DFT (PBEsol) run on Hf2Mn3Ir (space group R-3m), spins 120° order finished: lattice constant a = 4.845 Å, lattice constant c = 12.72 Å, density = 13.76 g/cm³, mean distance to the nearest neighbour = 2.587 Å
DFT (r2SCAN) run on AlGa6AsSb6 (space group R3m, #160), at 1 GPa finished: lattice constant a = 4.276 Å, lattice constant c = 73.26 Å, density = 5.372 g/cm³, mean distance to the nearest neighbour = 2.598 Å, shortest distance from As to its first shell of neighbours = 2.449 Å, longest distance from As to its first shell of neighbours = 2.568 Å
DFT (r2SCAN) run on PdAu2Zn5 (space group I4/mmm) finished: lattice constant a = 4.213 Å, lattice constant c = 13.38 Å, density = 11.56 g/cm³, mean distance to the nearest neighbour = 2.660 Å, shortest distance from Zn to its first shell of neighbours = 2.650 Å, longest distance from Zn to its first shell of neighbours = 2.979 Å
hybrid DFT (HSE06) run on RbBrCl2 (space group R-3m, #166), -2% biaxial strain in the (0001) plane finished: lattice constant a = 6.052 Å, lattice constant c = 11.79 Å, density = 3.146 g/cm³, mean distance to the nearest neighbour = 2.665 Å, shortest distance from Br to its first shell of neighbours = 2.382 Å, longest distance from Br to its first shell of neighbours = 2.382 Å
DFT (r2SCAN) run on Sn3AuPd5 (space group P63/mcm, #193) finished: lattice constant a = 7.959 Å, lattice constant c = 5.628 Å, density = 11.67 g/cm³, mean distance to the nearest neighbour = 2.692 Å, shortest distance from Pd to its first shell of neighbours = 2.635 Å, longest distance from Pd to its first shell of neighbours = 3.122 Å
DFT (r2SCAN) run on In3P2As (space group I4/mmm, #139) finished: lattice constant a = 3.927 Å, lattice constant c = 16.74 Å, density = 6.193 g/cm³, mean distance to the nearest neighbour = 2.743 Å
DFT (r2SCAN) run on Nb4Ta5 (space group Fmmm, #69), -0.75% uniaxial strain along [010] finished: lattice constant a = 4.681 Å, lattice constant b = 9.841 Å, lattice constant c = 14.07 Å, density = 13.08 g/cm³, mean distance to the nearest neighbour = 2.842 Å, shortest distance from Ta to its first shell of neighbours = 2.842 Å
DFT (PBEsol) run on GaCo2Ir2Mn2Si (space group P-4m2, #115), +0.75% biaxial strain in the (001) plane finished: lattice constant a = 4.135 Å, lattice constant c = 5.792 Å, density = 11.90 g/cm³, mean distance to the nearest neighbour = 2.505 Å, shortest distance from Mn to its first shell of neighbours = 2.486 Å, longest distance from Mn to its first shell of neighbours = 2.563 Å
DFT (r2SCAN) run on L10 IrNb finished: lattice constant a = 2.863 Å, lattice constant c = 3.868 Å, density = 14.93 g/cm³, mean distance to the nearest neighbour = 2.800 Å [measured: a = 2.848, c = 3.863 Å (diffraction), density = 15.2 g/cm³ (L1_0)]
DFT (r2SCAN) run on PdCoTi4 (space group P4/mmm, #123) finished: lattice constant a = 3.029 Å, lattice constant c = 9.927 Å, density = 6.503 g/cm³, mean distance to the nearest neighbour = 2.669 Å
DFT (r2SCAN) run on NiGe (space group C2/m, #12) finished: lattice constant a = 11.68 Å, lattice constant b = 3.783 Å, lattice constant c = 4.895 Å, density = 8.224 g/cm³, mean distance to the nearest neighbour = 2.408 Å, β of the conventional cell = 101.2 °
hybrid DFT (HSE06) run on ordered AgGe0.5Si0.5Te2 (space group Fmm2, #42), +1% uniaxial strain along [001] finished: lattice constant a = 8.236 Å, lattice constant b = 9.810 Å, lattice constant c = 12.30 Å, density = 5.526 g/cm³, mean distance to the nearest neighbour = 2.632 Å, shortest distance from Te to its first shell of neighbours = 2.488 Å
DFT (r2SCAN) run on Pd4Sr2As3 (space group I-4m2, #119), +1% biaxial strain in the (001) plane finished: lattice constant a = 4.381 Å, lattice constant c = 19.78 Å, density = 7.224 g/cm³, mean distance to the nearest neighbour = 2.662 Å, shortest distance from Sr to its first shell of neighbours = 3.258 Å, longest distance from Sr to its first shell of neighbours = 3.458 Å
DFT (r2SCAN) run on Sn4Mo3ReW4 (space group Amm2, #38), -0.75% biaxial strain in the (100) plane finished: lattice constant a = 4.520 Å, lattice constant b = 4.465 Å, lattice constant c = 21.83 Å, density = 12.70 g/cm³, mean distance to the nearest neighbour = 2.717 Å, shortest distance from Re to its first shell of neighbours = 2.648 Å
DFT (PBEsol) run on Tl3AsS3 (space group R3m, #160), +0.8% biaxial strain in the (0001) plane finished: lattice constant a = 9.522 Å, lattice constant c = 6.912 Å, density = 7.199 g/cm³, mean distance to the nearest neighbour = 2.587 Å, shortest distance from As to its first shell of neighbours = 2.270 Å, longest distance from As to its first shell of neighbours = 2.270 Å [measured: unstrained Tl3AsS3 (R3m): a = 9.571, c = 6.989 Å (single crystal, single-crystal diffraction); unstrained Tl3AsS3 (ellisite, R3m): density = 7.18 g/cm³ (calculated from X-ray cell)]
DFT (r2SCAN) run on ordered ScGa2Al0.5In0.5O6 (space group C2, #5), -2% uniaxial strain along [100] finished: lattice constant a = 9.466 Å, lattice constant b = 9.116 Å, lattice constant c = 5.334 Å, density = 5.133 g/cm³, mean distance to the nearest neighbour = 1.880 Å, shortest distance from Ga to its first shell of neighbours = 1.822 Å
rev-vdW-DF2 run on GeSb2SeTe3 (space group Pm, #6), -2% biaxial strain in the (001) plane finished: lattice constant a = 7.139 Å, lattice constant b = 4.135 Å, lattice constant c = 14.16 Å, density = 6.276 g/cm³, mean distance to the nearest neighbour = 2.908 Å, shortest distance from Sb to its first shell of neighbours = 2.957 Å
r²SCAN+D3(BJ) run on ordered Hf0.75Ti0.25SSe (space group P-3m1, #164) finished: lattice constant a = 3.635 Å, lattice constant c = 23.99 Å, density = 6.217 g/cm³, mean distance to the nearest neighbour = 2.571 Å, shortest distance from Se to its first shell of neighbours = 2.569 Å, longest distance from Se to its first shell of neighbours = 2.639 Å
DFT (r2SCAN) run on Sr4Ni3PdIn4 (space group Pm) finished: lattice constant a = 7.528 Å, lattice constant b = 4.511 Å, lattice constant c = 8.373 Å, density = 6.378 g/cm³, mean distance to the nearest neighbour = 2.863 Å, β of the conventional cell = 90.40 °
hybrid DFT (HSE06) run on MgHgZn2TeSe3 (space group Cm), Cm order with 67% unlike pairs finished: lattice constant a = 8.401 Å, lattice constant b = 8.456 Å, lattice constant c = 7.361 Å, density = 5.567 g/cm³, mean distance to the nearest neighbour = 2.542 Å
DFT (r2SCAN) run on Ni5Ba6O15 (space group R32, #155) finished: lattice constant a = 9.930 Å, lattice constant c = 12.73 Å, density = 6.218 g/cm³, mean distance to the nearest neighbour = 2.037 Å [measured: a = 9.889, c = 12.867 Å (single crystal, single-crystal X-ray diffraction)]
r²SCAN+D3(BJ) run on N2SeS2O2 (space group C2/c, #15) finished: lattice constant a = 16.09 Å, lattice constant b = 4.420 Å, lattice constant c = 6.920 Å, density = 2.770 g/cm³, mean distance to the nearest neighbour = 1.533 Å, β of the conventional cell = 98.17 °
DFT (r2SCAN) run on CuCaAs (space group I41md, #109) finished: lattice constant a = 4.115 Å, lattice constant c = 14.32 Å, density = 4.893 g/cm³, mean distance to the nearest neighbour = 2.633 Å
DFT (PBEsol) run on Mn2Ga2Si (space group P-3m1), -3% biaxial strain in the (0001) plane finished: lattice constant a = 3.877 Å, lattice constant c = 5.041 Å, density = 7.019 g/cm³, mean distance to the nearest neighbour = 2.384 Å, shortest distance from Si to its first shell of neighbours = 2.313 Å, longest distance from Si to its first shell of neighbours = 2.313 Å